First-principles data

When Al5Zn in Cmmm is calculated with HSE06, the calculated band gap is 0.00 eV.

When ordered Ta0.5Nb0.5Co in P2_1/m is calculated with r²SCAN, the DOS within ~0.2 eV of E_F is 0.505 states/eV per atom.

We ran Hartree-Fock on F5FrMnRb in Pmmm and found that its Voigt–Reuss–Hill shear modulus is 10.31 GPa, its VRH Young's modulus is 26.40 GPa, its largest atomic spin magnetic moment is 3.629 μB, its Poisson's ratio (Hill) is 0.281, its polycrystalline longitudinal sound velocity is 2.862 km s⁻¹ and its S-wave velocity of the polycrystalline material is 1.581 km s⁻¹.

When h-boron nitride (-3.6% strain applied along the [1-100] axis) is calculated with rSCAN, the electron band mass is 0.54 mₑ.

When C4H5N3O2 in P1 (at 2 GPa) is calculated with r²SCAN+D3(BJ) (remark: doubtful), the electron band mass is 2.86 mₑ.

We ran r²SCAN on Y2InGa2N5 in I4mm (on the lattice of Sc2InGa2N5) and found that its lowest photon energy hν with α ≥ 10 μm⁻¹ is 3.065 eV, its R at 589 nm is 24.02 %, its refractive index n (λ = 589 nm) is 2.914, its k at 589 nm is 0.149, its refractive index n (λ = 193 nm) is 2.523 and its k at 193 nm is 1.745.

We ran PBEsol on Al8Ni3Rh3Ru2 in P4/mmm (P4/mmm-type order, 50% pairs of dissimilar atoms) and found that its volume per atom is 12.7 Å³/atom.

We ran HSE06 on Y3FeGa5 in P-62m (remark: doubtful) and found that its formation enthalpy is -0.61 eV/atom.

We ran HISS on COV2 in P6_3/mmc and found that its calculated band gap is 0.00 eV.

When C10HgMn2O10 in P-1 (at 3 GPa) is calculated with rVV10, the volume per atom is 13.3 Å³/atom. In the lab, C10HgMn2O10 (P-1) at ambient pressure shows a volume of 16.19 Å³/atom (diffraction).

When ordered Hg0.25Cd0.75S0.75Te0.25 in P3m1 (keeping the HgZn3S3Te lattice) is calculated with HSEsol, the calculated band gap is 0.22 eV.

When C2CrHfN2Ti2 in Cm (Cm-type order, 29% pairs of dissimilar atoms) is calculated with r²SCAN, the volume per atom is 10.3 Å³/atom.